Crystal  Symmetry  Case  Functional  Remark  Result  observed
InBiSb₂S₃Te₃  Pm  -  r2SCAN+D3(BJ)  -  m_h* (harmonic average over directions) 0.399 m0; median optical excitation energy 2.413 eV  -
lithium magnesium iodide Li₂MgI₄  Imma  -  DFT (PBEsol)  -  calculated energy gap 2.31 eV  -
Ga2SbPAs2  Imm2  on the lattice of Ga2AlPAs2  DFT (r2SCAN)  -  density of states N(E) averaged over approximately E_F ± 0.2 eV 0.360 states/eV per atom  -
TiAu4  I4/m  +0.5% uniaxial strain along [100]  hybrid DFT (HSE06)  -  atomic volume 16.9 Å3/atom  -
CdAl₄As₂P₂S  Pm  (001) in-plane biaxial strain of +1.5%  HSEsol  -  calculated energy gap 2.11 eV  -
In₂AsP  P4/mmm  applied [001]–[110] shear of +1.5%  BEEF-vdW  doubtful  average electron speed at the Fermi level 6.070 10⁵ m/s  -
ZrMnZn3Hg  R3m  +1.6% uniaxial strain along [0001]  AM05  -  density of states N(E) averaged over approximately E_F ± 0.2 eV 0.509 states/eV per atom; DOS spin polarization near E_F -30.86 %; maximum spin magnetic moment on a single atom 2.509 μB  -
cerium iron germanide Ce₂FeGe₄  Amm2  -2% uniaxial deformation along [100]  MACE-MPA-0 (machine-learned potential)  -  atomic volume 20.2 Å3/atom  -
V2Au  C2/m  +0.5% biaxial strain in the (100) plane  HISS  -  density of states N(E) averaged over approximately E_F ± 0.2 eV 0.508 states/eV per atom; energy difference ΔE with respect to the unstrained lattice 0.560 meV per atom; mean in-plane stress σ_∥ (positive = tensile) 1.371 GPa  -
LiSnNO  Pmmn  -  DD-RSH-CAM  -  calculated energy gap 2.75 eV  -
URuSn₅ intermetallic  P4/mmm  -  optB86b-vdW  doubtful: it includes the strain energy of another functional's geometry  formation energy from the elements -0.13 eV per atom  -
Fe5Ni7  Cmmm  -  PBEsol+DMFT  -  calculated energy gap 0.00 eV  -
MgAg₂SiTe₄  I-42m  -1.5% uniaxial deformation along [110]  DFT (LDA)  -  m_h* (harmonic average over directions) 0.204 m0  -
CrIr3  P63/mmc  +2.25% uniaxial strain along [0001], other dimensions held  DFT (PBEsol)  -  energy difference ΔE with respect to the unstrained lattice 13.16 meV per atom; uniaxial normal stress (compression negative) 13.81 GPa  -
titanium tantalum carbide Ti₂TaC  P6₃/mmc  at p = 20 GPa  rev-vdW-DF2  -  atomic volume 12.9 Å3/atom  -
FePt₃ intermetallic  I4/mmm  -  DFT (r2SCAN)  not the ground state  atomic volume 14.7 Å3/atom  FePt3 (Pm-3m): volume 14.42 Å³/atom (diffraction)